{"formula": "Cd3SbCl3", "sg": "Pm, no. 6", "xc": "PBEsol+D3(BJ)", "electron effective mass [m_e]": 0.18}
{"formula": "SrPbLa2CoTe2O12", "sg": "R3", "case": "on the lattice of BaSrLa2CoTe2O12", "xc": "r2SCAN50", "magnetic moment [μB/atom]": 0.16}
{"formula": "CrMnF6", "sg": "R-3, no. 148", "xc": "SevenNet-0 (machine-learned potential)", "volume [Å³/atom]": 13.4}
{"formula": "Ti7In4", "sg": "R-3m", "xc": "EV93", "density of states within about 0.4 eV of the Fermi level [states/eV per atom]": 1.241, "spin polarisation near the Fermi level [%]": -8.16, "largest spin moment on one atom [μB]": 0.368}
{"formula": "Bi6O8S", "sg": "R-3, no. 148", "xc": "SevenNet-l3i5 (machine-learned potential)", "elastic constant C44 [GPa]": 11.53, "Poisson's ratio (Hill average)": 0.016, "longitudinal speed of sound in a polycrystal [km/s]": 2.124, "transverse speed of sound in a polycrystal [km/s]": 1.490, "elastic Debye temperature [K]": 180.9}
{"formula": "HgGeSe", "sg": "P3m1, no. 156", "xc": "rev-vdW-DF2", "remark": "without LO-TO splitting", "highest zone-center phonon [cm-1]": 180}
{"formula": "FeCl2 (ferrous chloride)", "sg": "R-3m, no. 166", "xc": "HSE", "largest spin moment on one atom [μB]": 3.661, "observed": "ordered moment 4.4 μB (hexagonal, for Fe, neutron diffraction)"}
{"formula": "TiWS2Se2", "sg": "P-3m1, no. 164", "case": "+1% biaxial strain in the (0001) plane, other dimensions held", "xc": "r²SCAN", "density of states within about 0.4 eV of the Fermi level [states/eV per atom]": 0.267}
{"formula": "Nb3Fe2Cu", "sg": "P4/mmm", "case": "on the lattice of Hf3Fe2Cu", "xc": "r²SCAN", "theoretical band gap [eV]": 0.00}
{"formula": "MgMnIrPt", "sg": "F-43m", "xc": "r2SCAN+rVV10", "remark": "not the ground state", "theoretical band gap [eV]": 0.00}
{"formula": "CdP2 (cadmium diphosphide)", "sg": "Pna21, no. 33", "xc": "r²SCAN", "volume [Å³/atom]": 23.3, "observed": "volume 23.07 Å³/atom (diffraction)"}
{"formula": "hexagonal La2O3", "sg": "P-3m1", "xc": "G0W0+BSE", "refractive index at 589 nm with excitons": 2.163, "observed": "refractive index 2.03 (at 589 nm)"}
{"formula": "MgCd4Se5", "sg": "I-4", "xc": "HSE", "theoretical band gap [eV]": 1.97}
{"formula": "NbAg8", "sg": "I4/mmm, no. 139", "xc": "GGA-PBEsol", "density of states within about 0.2 eV of the Fermi level [states/eV per atom]": 0.702, "shear modulus (Hill average) [GPa]": 30.25, "Young's modulus (Hill average) [GPa]": 84.03, "elastic constant C11 [GPa]": 162.8, "elastic constant C12 [GPa]": 86.92, "elastic constant C13 [GPa]": 124.6}
{"formula": "GdTaS4", "sg": "C2/c, no. 15", "xc": "GGA-PBEsol", "formation energy [eV/atom]": -1.39}
{"formula": "HfNb2Mo", "sg": "Immm", "xc": "r2SCAN-L", "density of states within about 0.2 eV of the Fermi level [states/eV per atom]": 1.135, "mean Fermi velocity [10⁵ m/s]": 3.986}
{"formula": "Au4Ga3Bi3", "sg": "P3m1, no. 156", "xc": "GGA-PBEsol", "formation energy [eV/atom]": -0.11}
{"formula": "UOsB4", "sg": "Cmmm, no. 65", "xc": "r²SCAN", "remark": "doubtful: the cells may be in different spin or electronic states, so their differences needn't come from the stated change", "formation energy [eV/atom]": -0.50}
{"formula": "Cs2NpBr6", "sg": "Fm-3m, no. 225", "xc": "HSE", "remark": "not the ground state", "largest spin moment on one atom [μB]": 3.123}
{"formula": "InAuAs2", "sg": "C2/m, no. 12", "case": "+0.8% biaxial strain in the (001) plane", "xc": "GGA-PBEsol", "density of states within about 0.2 eV of the Fermi level [states/eV per atom]": 0.245, "mean Fermi velocity [10⁵ m/s]": 9.091, "energy relative to the unstrained cell [meV/atom]": 0.948, "mean in-plane stress, positive in tension [GPa]": 0.958}
{"formula": "KBe2BO3H2", "sg": "R32, no. 155", "case": "on the lattice of KBe2BO3F2", "xc": "r²SCAN", "mean distance to the nearest neighbour [Å]": 1.562, "mean distance from the H site to its first shell of neighbours [Å]": 1.452}
{"formula": "WZnAl2", "sg": "I-4m2, no. 119", "xc": "optB88-vdW", "volume [Å³/atom]": 14.9}
{"formula": "Ga4N2PAs", "sg": "P3m1, no. 156", "case": "P3m1 order with 40% unlike pairs", "xc": "r²SCAN", "theoretical band gap [eV]": 0.00}
{"formula": "ScGa3Al3N7", "sg": "Cm, no. 8", "case": "-4.5% uniaxial strain along [010], other dimensions held", "xc": "r²SCAN", "mean distance to the nearest neighbour [Å]": 1.889, "shortest distance from Sc to its first shell of neighbours [Å]": 2.017, "longest distance from Sc to its first shell of neighbours [Å]": 2.085}
{"formula": "Ti2Nb2CN", "sg": "P3m1, no. 156", "xc": "OFR2", "formation energy [eV/atom]": -0.96}
{"formula": "Ge2Si11C", "sg": "Imm2, no. 44", "case": "at 3 GPa", "xc": "SCAN+rVV10", "theoretical band gap [eV]": 0.00}
{"formula": "HfN", "sg": "P63/mmc", "xc": "HSE", "volume [Å³/atom]": 11.6, "observed": "HfN (Fm-3m): volume 11.53 Å³/atom (diffraction)"}
{"formula": "ordered WPbS2.5Se1.5", "sg": "P3m1, no. 156", "case": "on the lattice of W2Sn2S5Se3", "xc": "HSE", "theoretical band gap [eV]": 0.00}
{"formula": "Fe4IrCd5", "sg": "P4/mmm", "xc": "GGA-PBEsol", "density of states within about 0.2 eV of the Fermi level [states/eV per atom]": 0.809, "spin polarisation near the Fermi level [%]": -59.03, "largest spin moment on one atom [μB]": 2.553}
{"formula": "Hf2BAs", "sg": "Cmcm", "xc": "SCAN+rVV10", "density of states within about 0.2 eV of the Fermi level [states/eV per atom]": 0.332}
{"formula": "Ta2Nb2VC5", "sg": "R3m, no. 160", "case": "+1.5% biaxial strain in the (0001) plane, other dimensions held", "xc": "rMS-RPBEl", "density of states within about 0.2 eV of the Fermi level [states/eV per atom]": 0.381}
{"formula": "Lu6As3Sb2Bi", "sg": "C2/m", "xc": "r²SCAN", "mean distance from the Lu site to its 6 nearest neighbours [Å]": 2.953}